Simulation summary

formula & space group & case & method & remark & result & lab value \\
\hline
KOsF$_6$ & R$\bar{3}$m & - & LDA & - & largest spin moment on one atom 1.930 μB & - \\
BiSb$_3$Te$_6$ & Pm & - & PET-OMat-S+D3(BJ) (machine-learned potential) & without LO-TO splitting & highest zone-center phonon 159 cm⁻¹ & - \\
IrO2 & P42/mnm & neutral H interstitial, 24-atom cell & r²SCAN & - & largest shift of a host atom 0.290 Å & - \\
AgBSe$_2$ & - & Ge substitutional on B in a sheet, 1 in 8 & r²SCAN+D3(BJ) & - & ionization energy 5.3 eV & - \\
MgYPdAg (110) surface & F$\bar{4}$3m & 21.6 Å film & HSE06 & doubtful: it includes the strain energy of another functional's geometry & surface energy 1.0 J/m² & - \\
MgYCuP$_2$ & P3m1 & - & rMS-RPBEl & doubtful: it includes the strain energy of another functional's geometry & formation energy -0.9 eV per atom & - \\
HfPd$_2$Te$_6$ & P$\bar{3}$m1 & Pt substitutional on Pd, 1 in 8 & HSE06+D3(BJ) & - & density of states within about 0.4 eV of the Fermi level 0.342 states/eV per atom & - \\
SrMg2Ir2 & - & (100) film, about 11 Å thick (on the ordered crystal's own axes), with Rh for the outermost Ir & PBEsol & - & work function 3.7 eV & - \\
Ti$_2$CoIrRh$_2$ & P2/c & - & HSE06 & - & density of states within about 0.4 eV of the Fermi level 0.484 states/eV per atom & - \\
IrCu8 & I4/mmm & neutral Ir-on-Cu antisite (next to 11 Cu and 1 Ir), 27-atom cell, Ir-rich & MACE-MPA-0 (machine-learned potential) & - & formation energy 0.5 eV & - \\
KAuTe$_2$ & P4/mbm & As substitutional on Te, 1 in 16 & HSE06 & - & calculated widest gap near the Fermi level 0.796 eV; calculated gap between filled and empty levels 0.796 eV; net spin moment of the cell 1 μB; largest spin moment on one atom 0.350 μB & - \\
MoRu$_7$ (11$\bar{2}$0) surface & P$\bar{6}$m2 & 5.4 Å film & PBEsol & - & work function 4.5 eV & - \\
CsCo$_3$O$_6$ (010) surface & C2/m & 8.4 Å film & HISS & doubtful: this k-mesh is coarse for a metal & electron affinity 4.9 eV & - \\
ScPdAu$_4$ (010) surface & C2/m & 12.9 Å film & HSE06 & - & density of states within about 0.2 eV of the Fermi level 0.344 states/eV per atom & - \\
orthorhombic Cu$_2$GeSe$_3$ (010) surface & Imm2 & 5.8 Å film & r²SCAN & - & density of states within about 0.2 eV of the Fermi level 0.159 states/eV per atom & - \\
Ca$_5$Mg & P$\bar{6}$m2 & Al substitutional on Mg, 1 in 4 & HSE03 & - & density of states within about 0.4 eV of the Fermi level 0.929 states/eV per atom & - \\
Fe7Ga3 & C2/m & (110) surface, 10.5 Å film & r²SCAN & - & magnetic moment 1.8 μB per atom & - \\
Mg$_6$AgAl & I4/mmm & - & HSE06 & - & density of states within about 0.2 eV of the Fermi level 0.310 states/eV per atom & - \\
Li$_2$NbO$_3$ & C2/m & Sb substitutional on Nb, 1 in 6 & SCAN+rVV10 & doubtful: it includes the strain energy of another functional's geometry & substitution energy 5.0 eV & - \\
TiWCo4 & P-6m2 & Sc substituting for Ti, 1 in 6 & PBEsol & - & density of states within about 0.4 eV of the Fermi level 1.425 states/eV per atom; spin polarisation near the Fermi level -4.42 %; net spin moment of the cell 9.642 μB; largest spin moment on one atom 0.654 μB & - \\
Ca$_2$LaIr (100) surface & Pnma & 3.8 Å film & r²SCAN & - & surface energy 0.7 J/m² & - \\
CsNiI$_3$ & P6$_3$/mmc & - & HSE06 & not the ground state & volume 40 Å³ per atom & volume = 36.41 Å³/atom (100 K, diffraction) \\
CaRhIrSn$_2$ & P4/nmm & - & r²SCAN & - & density of states within about 0.4 eV of the Fermi level 0.485 states/eV per atom & - \\
Y6C2PS3 & C2/m & (010) surface, 11.3 Å film & PBEsol & - & density of states within about 0.2 eV of the Fermi level 0.372 states/eV per atom & - \\